First-principles data

When ZnTa2O6 (Pbcn) is measured, the volume is 11.32 Å³/atom (diffraction). Calculations on zinc tantalate in P42/mnm, no. 136 with PBE0 yield a volume of 11.5 Å³ per atom.